Calculations on demicheleite-(I) (BiSI) with HSE06@PBE yield a calculated E$_{gap}$ of 2.46 eV. In the lab, BiSI (Pnma) shows a band gap of 1.63 eV (band-edge photoluminescence peak at room temperature). With r2SCAN+rVV10, we obtain for an isolated sheet of ordered HfSe$_{1.5}$S$_{0.5}$ (Cm, No. 8) (3 layers) (remark: doubtful) a VBM depth below vacuum of 5.85 eV. Calculations on the (112̄0) surface of InGaAl₂N₄ (P3m1, no. 156) (film thickness 6.5 Å) with DFT (PBE) yield a VBM depth below vacuum of 5.54 eV. Calculations on Al$_3$BN$_4$ (P-43m, No. 215) with DFT-LDA yield a highest phonon frequency at q = 0 for the cell used in the calculation of 775.1 cm^-1 and an excess enthalpy over a mechanical mixture of F-43m BN and F-43m AlN of 217.0 meV/atom. With PET-OMat-S+D3(BJ) (machine-learned potential), we obtain for In3GaSe4 (Pm) a formation energy per atom of -0.49 eV/atom. With SevenNet-0 (machine-learned potential), we obtain for a neutral vacancy on the silicon sublattice (V$_{\mathrm{Si}}$) in Y$_3$Si$_2$F (P-4m2, No. 115) (24-atom cell, from the pure elements) an E$_{form}$ of 0.72 eV. Calculations on a sheet of 4H-SnS2 (P63mc) (1 layer) with HSE06@PBE yield a VBM depth below vacuum of 7.31 eV. Measurements on SnS2 (P-3m1) find an ionisation energy of 6.44 eV (single crystal, 300 K, slight surface contamination, possible band bending, XPS). Calculations on a nitrogen substitutional on oxygen (N$_{\mathrm{O}}$) (site 1 of 2) in SiCO$_4$ (C222$_1$, No. 20) (12.5% N) with HSE06@PBE yield a calculated largest spacing between adjacent energy levels near the Fermi level of 4.530 eV, a calculated HOMO-LUMO gap of 2.887 eV, a total spin magnetic moment of the cell of 1 μB and a maximum local spin moment of 0.295 μB.